Computed values

[DFT (PBEsol)] gallium niobate(100) surface in I-4m2, no. 119, 7.6 Å thick: ionisation energy = 7.22 eV
[HSE06 hybrid DFT] SnSSe in C2/m, no. 12, two-dimensional structure, 2L: ionisation energy = 6.69 eV
[DFT (PBEsol)] PbGe(110) surface in F-43m, no. 216, 4.6 Å thick: ionisation energy = 4.33 eV
[DFT (PBE)] Ga2Al3As4Sb(11-20) surface in R3m, no. 160, 4.1 Å thick: ionisation energy = 5.38 eV
[r²SCAN+D4] delafossite copper gallium oxide(11-20) surface, 5.9 Å thick: ionisation energy = 4.81 eV
[DFT (PBE)] theta-Al2O3 in C2/m, (001) surface, 5.5 Å film: ionisation energy = 6.54 eV
[revTPSS] GeSb2Se2Te2, two-dimensional structure (remark: doubtful): ionisation energy = 4.66 eV
[DFT-LDA] zinc-blende indium nitride(110) surface, 7.1 Å thick: ionisation energy = 5.55 eV
[r2SCAN meta-GGA] ZrPtGe(110) surface in F-43m, no. 216, 10.8 Å thick: ionisation energy = 4.06 eV
[DFT (PBE)] rock-salt lutetium nitride(001) surface, 7.1 Å thick: ionisation energy = 3.27 eV
[DFT (PBEsol)] H2Cd2O2BrCl in P3m1, (11-20) surface, 9.2 Å film: ionisation energy = 6.82 eV
[HSE06@PBE] BaPbS2(11-20) surface in R-3m, no. 166, 6.5 Å thick: ionisation energy = 3.99 eV
[DFT (PBEsol)] lead sulfite(001) surface in Pnma, no. 62, 10.2 Å thick: ionisation energy = 6.05 eV
[DFT (PBE)] InGaS3(010) surface in Cm, no. 8, 5.8 Å thick: ionisation energy = 6.23 eV
[DFT (PBE)] Ga2SeS, arsenic replacing selenium in a sheet, 1/8 substitution: ionisation energy = 5.72 eV
[TPSS] hexagonal La2O3 in P-3m1, (0001) surface, 6.2 Å film: ionisation energy = 5.53 eV
[HSE06@PBE] Hf3S5Te in R3, no. 146, two-dimensional structure, layer count 1 (remark: doubtful): ionisation energy = 6.22 eV
[WC] rutile tin dioxide(001) surface, 4.8 Å thick: ionisation energy = 6.15 eV [experiment: SnO2 (rutile, P42/mnm): ionisation energy 8.5 eV]
[DFT (PBEsol)] Hf2Zr2TeSe3S4, two-dimensional structure: ionisation energy = 5.49 eV
[PBE+D3(BJ)] BiSbSe2Te in R3m, no. 160, two-dimensional structure, 2L (remark: doubtful): ionisation energy = 5.53 eV
[DFT (PBE)] SnGeO4(001) surface in I41/a, no. 88, 8.2 Å thick: ionisation energy = 7.80 eV
[optB88-vdW] LiScS2(11-20) surface in R-3m, no. 166, 7.4 Å thick: ionisation energy = 5.55 eV
[SCAN] GaAl2PAs2 in P3m1, (11-20) surface, 5.9 Å film: ionisation energy = 5.60 eV
[DFT (PBE)] MgScGaO4 in R3m, (11-20) surface, 8.2 Å film: ionisation energy = 5.50 eV